Calculated properties

Q: What does DFT-r2SCAN give for Rb [I4/mmm]?
A: The volume is 94.9 Å³ per atom.
In experiments on Rb (Im-3m), the volume is 88.37 Å³/atom (77 K, diffraction).